First-principles data

Within PET-OMAD-S (machine-learned potential), KNaSbNbO6 (space group F-43m) is found to have a volume per atom of 12.4 Å^3/atom.
Within GGA-PBEsol, AlRuTaTi (space group Pmmm, orthorhombic) is found to have a ΔEf of -0.36 eV atom⁻¹.
Within GGA-PBE, ordered Cs0.5K0.5F (space group P4/mmm, tetragonal) is found to have a mass per unit volume of 3.502 g cm⁻³, a nearest-neighbor distance averaged over all atoms of 2.912 Å, a cell parameter a of 4.135 Å, a unit cell dimension c of 5.823 Å and an average distance from the K site to its 6 nearest neighbors of 2.920 Å.
ordered GeS0.5Se0.25Te0.25 (space group Pm, monoclinic) (+2% biaxial strain in (001), no Poisson relaxation) was studied in rev-vdW-DF2, where its energy relative to the unstrained structure equals 4.904 meV per atom and its average in-plane stress (σxx + σyy)/2 (tensile > 0) equals 1.677 GPa.
Sr2ScNbO6 (space group Pmm2) (on the lattice of Ba2ScNbO6) was studied in GGA-PBEsol (remark: doubtful), where its mh* (harmonic average over directions) equals 1.504 m0.
BiPb (space group P4/mmm, tetragonal) (-3% biaxial strain in (110), no Poisson relaxation) was studied in PET-OMAD-S (machine-learned potential), where its energy relative to the unstrained structure equals 19.16 meV per atom and its average in-plane stress (σxx + σyy)/2 (tensile > 0) equals -3.643 GPa.
Within HSE06 hybrid DFT, PbBrI (space group F-43m) (at 4 GPa) is found to have a computed smallest valence-to-conduction band gap at the same k-point of 3.413 eV.
Within r²SCAN+D3(BJ), ordered Ta0.5Nb0.5Se0.5S0.5Te (space group P3m1, trigonal) (at a pressure of 4 GPa) is found to have a volume per atom of 22.2 Å^3/atom.
C2N3Ta5 (space group R-3m, rhombohedral) was studied in PET-OMat-S (machine-learned potential), where its Voigt–Reuss–Hill shear modulus equals 95.85 GPa, its Young's modulus (Voigt–Reuss–Hill average) equals 259.8 GPa, its elastic stiffness coefficient c11 equals 427.7 GPa, its elastic stiffness coefficient c12 equals 212.5 GPa, its elastic stiffness coefficient c13 equals 261.5 GPa and its elastic stiffness coefficient c33 equals 368.8 GPa.
Within MACE-MPA-0 (machine-learned potential), Mo2N3W (space group C2/m, monoclinic) is found to have a Voigt–Reuss–Hill shear modulus of 218.2 GPa, a Young's modulus (Voigt–Reuss–Hill average) of 560.2 GPa, a VRH Poisson's ratio of 0.284, a longitudinal sound speed in the polycrystalline material of 7.879 km/s, a shear sound speed (polycrystalline) of 4.330 km/s and a θD from elastic constants of 668.5 K.
Ag4Cd2MgSn (space group R-3m, rhombohedral) was studied in PET-OMAD-S (machine-learned potential), where its volume per atom equals 18.7 Å^3/atom.
Within PBE+D3(BJ), BInPSb (space group R3m, rhombohedral) (remark: without LO-TO splitting) is found to have a top zone-centre optical mode of 690 1/cm.
In4GaPSb4 (space group Cm) (+1% biaxial strain in the (010) plane) was studied in PET-MAD-S 1.6+D3(BJ) (machine-learned potential), where its energy relative to the unstrained structure equals 1.750 meV per atom and its average in-plane stress (σxx + σyy)/2 (tensile > 0) equals 0.904 GPa.
Al5InN6 (space group Cm, monoclinic) (biaxial ε∥ = +2.4%, (100) plane) was studied in r2SCAN meta-GGA, where its cell parameter a equals 11.47 Å, its cell length b equals 3.242 Å, its unit cell dimension c equals 7.713 Å, its mass per unit volume equals 4.013 g cm⁻³, its nearest-neighbor distance averaged over all atoms equals 1.918 Å and its shortest In–neighbor distance in the first coordination shell equals 2.106 Å.
Within MACE-MPA-0 (machine-learned potential), Cd6S2Se3Te (space group P31m, trigonal) (ε_[0001] = +1.2%, uniaxial) is found to have an energy relative to the unstrained structure of 0.752 meV per atom and a tension-positive uniaxial stress of 0.681 GPa.
Ge7Si5 (space group C2, monoclinic) was studied in GFN1-xTB (tight binding) (remark: without LO-TO splitting), where its top zone-centre optical mode equals 397 1/cm.
PbBeS2 (space group P-6m2) was studied in vdW-DF-C09, where its mh* (harmonic average over directions) equals 1.470 m0.
Within PET-OMAD-S (machine-learned potential), Ga4N2PSb (space group I-42m, tetragonal) (remark: without LO-TO splitting) is found to have a top zone-centre optical mode of 477 1/cm.
Within WC, Mg2CuO3 (space group Immm) (+1.6% uniaxial strain along [010]) is found to have a total magnetic moment per atom of 0.16 μB/atom.
MoN2Zr (space group P-3m1, trigonal) (at a pressure of 7.5 GPa) was studied in PBE+SOC, where its DOS within ~0.2 eV of EF equals 0.304 states/eV per atom.
CrGeO6Sr2 (space group Fm-3m, cubic) (lattice fixed to that of Sr2CrSnO6) was studied in r2SCAN meta-GGA, where its nearest-neighbor distance averaged over all atoms equals 2.124 Å and its average distance from the Ge site to its 6 nearest neighbors equals 1.951 Å.
Within r2SCAN meta-GGA, NiAs-type MoN (space group P63/mmc) (+2.25% biaxial strain in the (11-20) plane) is found to have a strain component in the direction normal to (11-20) of -1.567 %.
Within r2SCAN meta-GGA, C4Hf3Nb3 (space group P3m1, trigonal) is found to have a volume per atom of 14.1 Å^3/atom.
Within vdW-DF-cx, Co2Fe5Ni2Pd (space group P4/mmm, tetragonal) (at a pressure of 4 GPa) is found to have a DOS within ~0.2 eV of EF of 1.165 states/eV per atom, a spin polarisation near the Fermi level of -74.91 % and a largest atomic spin magnetic moment of 2.839 Bohr magnetons.
Within rVV10, GeSb2SeTe3 (space group R3m, rhombohedral) (biaxial ε∥ = -0.5%, (0001) plane) is found to have a strain component in the direction normal to (0001) of 0.584 %.
Within GGA-PBEsol, PbSnO3 (lead metastannate) (space group P4mm, tetragonal) (lattice fixed to that of PbTiO3) (remark: doubtful; without LO-TO splitting) is found to have a top zone-centre optical mode of 798 1/cm.
AlGaNSb (space group R3m, rhombohedral) was studied in PET-OMat-S (machine-learned potential) (remark: doubtful: it includes the strain energy of another functional's geometry), where its ΔEf equals -0.07 eV atom⁻¹.
AlCu (space group P4/mmm, tetragonal) was studied in GGA-PBEsol (remark: without LO-TO splitting), where its top zone-centre optical mode equals 264 1/cm.
Within r²SCAN+rVV10, AlB4N5 (space group R3m, rhombohedral) is found to have a computed smallest valence-to-conduction band gap at the same k-point of 4.631 eV.
Within HSE06 hybrid DFT, cubic SrTiO3 (space group Pm-3m) (+2.25% uniaxial strain along [111]) is found to have a computed smallest valence-to-conduction band gap at the same k-point of 3.444 eV. As measured, unstrained SrTiO3 (perovskite, Pm-3m) has a smallest direct gap of 3.75 eV (ellipsometry).
Within GGA-PBE, MoNb2P4Ta (space group P-6m2, hexagonal) is found to have a volume per atom of 15.6 Å^3/atom.
Within SCAN, YTaO4 (yttrium tantalate) (space group Cmmm, orthorhombic) (remark: doubtful) is found to have an average electron effective mass of 0.88 m0.